| compound | space group | system | theory | remark | calculated bandgap energy [eV] | experiment |
|---|---|---|---|---|---|---|
| tetragonal As<sub>4</sub>CdGe<sub>2</sub>Mg | I-4, No. 82 | - | B1WC | - | 1.00 | - |
| orthorhombic AuCa<sub>2</sub> | Cmce, No. 64 | - | HSE06 hybrid DFT | - | 0.00 | - |
| monoclinic Al<sub>2</sub>Ga<sub>2</sub>GeO<sub>8</sub> | C2/m, No. 12 | - | DFT-LDA | - | 3.12 | - |
| high-pressure δ-O<sub>5</sub>V<sub>2</sub> | - | shear strain of +4.5% between the [001] and [010] directions | evGW0@PBEsol | - | 3.14 | unstrained O5V2 (orthorhombic layered (Pmmn)): optical gap = 2.3 eV (single crystal, 300 K, transmission EELS) |
| Zn2SiO4 | I-42d | - | AM05 | - | 2.97 | Zn2SiO4 (willemite, R-3): band gap = 5.4 eV |
| wurtzite MgTe | P6<sub>3</sub>mc, No. 186 | shear strain of +1.5% between the [11-20] and [1-100] directions | r2SCAN meta-GGA | - | 3.13 | unstrained MgTe (β, wurtzite, P63mc): band gap = 3.49 eV (direct) |
| 8H-SZn | - | under biaxial strain of -2.4% in the (10-10) plane | HISS | - | 4.00 | unstrained SZn (8H, P63mc): band gap = 3.83 eV |
| tetragonal AuCuIn<sub>2</sub>Te<sub>4</sub> | I-42m, No. 121 | - | DFT-LDA | - | 0.00 | - |
| MgZr3N | Pmmm | -2.4% uniaxial strain along [100] | DFT-LDA | - | 0.00 | - |
| hexagonal Ca<sub>3</sub>NP | P6<sub>3</sub>/mmc, No. 194 | - | WC | doubtful: the result may owe much to the strain of another method's geometry | 0.69 | - |
| tetragonal AlNaPo<sub>2</sub> | I4/mcm, No. 140 | - | M06-HF | - | 5.74 | - |
| rhombohedral Bi<sub>2</sub>Te<sub>3</sub> | - | - | M06-2X | - | 3.27 | band gap = 0.15 eV (rhombohedral tetradymite, spectroscopy) |
| In2GaAl2As5 | I-4m2 | - | r2SCAN meta-GGA | - | 1.00 | - |
| rhombohedral ordered Ga<sub>1.5</sub>Al<sub>0.5</sub>O<sub>3</sub> | R-3, No. 148 | - | HSE06 hybrid DFT | - | 4.83 | Ga1.5Al0.5O3 (alloy, monoclinic beta, C2/m): band gap = 5.15 eV (film, XPS energy loss onset) |
| Ti8Fe3Ni | P422 | on the lattice of Zr8Fe3Ni | HSE06 hybrid DFT | - | 0.00 | - |
| hexagonal PdSi<sub>2</sub>Zr<sub>6</sub> | P-62m, No. 189 | - | WC | - | 0.00 | - |
| orthorhombic Mg<sub>2</sub>O<sub>4</sub>Si | Cmc2<sub>1</sub>, No. 36 | under biaxial strain of +2.4% in the (001) plane | HSE12 | - | 6.83 | unstrained Mg2O4Si (forsterite, Pnma): band gap = 7.8 eV |
| rhombohedral LaSSeTl | R3m, No. 160 | - | GW (G0W0@r²SCAN) | - | 2.68 | - |
| monoclinic AlIn<sub>2</sub>N<sub>4</sub>Y | Pm, No. 6 | - | DFT (PBEsol) | - | 0.69 | - |
| monoclinic Ba<sub>2</sub>La<sub>2</sub>O<sub>2</sub>S<sub>3</sub> | C2/m, No. 12 | - | HSE06 hybrid DFT | - | 3.23 | - |
| rhombohedral Cs<sub>4</sub>P<sub>2</sub>Zn | R-3m, No. 166 | under biaxial strain of +0.8% in the (0001) plane | HSE06 hybrid DFT | - | 1.46 | - |
| MgPb2HgTe4 | Pm | - | HSE06 hybrid DFT | - | 0.99 | - |
| ScAl5N6 | P3m1 | - | r²SCANh | - | 4.12 | - |
| monoclinic ordered In<sub>0.75</sub>Al<sub>0.25</sub>Bi | Pm, No. 6 | - | r²SCAN+rVV10 | - | 0.00 | - |
| Na2YBiTe4 | P2/m | - | HSE06 hybrid DFT | - | 1.91 | - |
| orthorhombic PdRb<sub>2</sub>S<sub>2</sub> | Immm, No. 71 | [100] axis strained by +1%, remaining dimensions unchanged | HSE06 hybrid DFT | - | 2.23 | - |
| rock-salt ZnO | Fm-3m | -0.5% uniaxial strain along [111] | LDA (VWN) | - | 0.94 | unstrained ZnO (P63mc): band gap = 3.44 eV (0 K, direct) |
| tetragonal AlN | P4<sub>2</sub>/mnm, No. 136 | under biaxial strain of -2% in the (110) plane | HSE06 hybrid DFT | - | 5.42 | unstrained AlN (phase not stated): band gap = 5.9 eV (298 K, listed as indirect) |
| α-Bi<sub>2</sub>O<sub>5</sub>Se | - | under biaxial strain of +4.5% in the (001) plane | M06-HF | - | 10.56 | - |
| trigonal MoS<sub>3</sub>Se<sub>5</sub>W<sub>3</sub> | P3m1, No. 156 | under 3 GPa pressure | rVV10 | - | 0.38 | - |
| trigonal AlMoSi | P3<sub>2</sub>12, No. 153 | keeping the TaAlSi lattice | DFT (PBEsol) | - | 0.00 | - |
| rhombohedral Co<sub>3</sub>IrSb<sub>4</sub>Se<sub>3</sub>Te | R3, No. 146 | - | optB88-vdW+U | - | 0.47 | - |